PBE predicts that Ag2HN in R3m has an atomic volume of 13.8 Å3/atom.

MACE-MPA-0 (machine-learned potential) predicts that SnGeSi₂O₈ in P321, trigonal (P321 site ordering, fraction of unlike pairs = 0%) has an atomic volume of 18.8 Å3/atom.

MACE-MPA-0 (machine-learned potential) predicts that B₃P₂As in Cm, monoclinic has an atomic volume of 12.5 Å3/atom.

PET-MAD-S 1.6 (machine-learned potential) gives CsMgF3 in Pm-3m (+1.6% biaxial strain in the (001) plane) an atomic volume of 15.0 Å3/atom.

PW91 gives Sr₂LaRuO₆ in R3̄, rhombohedral (remark: not the ground state) an atomic volume of 15.1 Å3/atom.

Experiment gives unstrained Ca2In (Pnma) a volume of 32.53 Å³/atom (diffraction). PBEsol predicts that Ca2In in Pnma (-2% biaxial strain in the (001) plane) has an atomic volume of 30.0 Å3/atom.

MACE-MPA-0 (machine-learned potential) gives W2MoO9 in P-3m1 (+3.6% biaxial strain in the (0001) plane) an atomic volume of 14.8 Å3/atom.

LDA predicts that ZrTiO₄ in P2₁, monoclinic has an atomic volume of 10.3 Å3/atom.

MACE-MPA-0 (machine-learned potential) predicts that TiWNbCo₉ in P4mm, tetragonal has an atomic volume of 11.9 Å3/atom.

PET-OMat-S (machine-learned potential) predicts that RuNiCu₂ in P4/mmm, tetragonal has an atomic volume of 12.2 Å3/atom.

PBEsol predicts that Au₁₀CdSn in C2, monoclinic (under biaxial strain of -0.75% in the (001) plane) has an atomic volume of 17.7 Å3/atom.

SevenNet-l3i5 (machine-learned potential) gives ScPb2SbO6 in Fm-3m (+4.5% biaxial strain in the (001) plane) an atomic volume of 14.6 Å3/atom.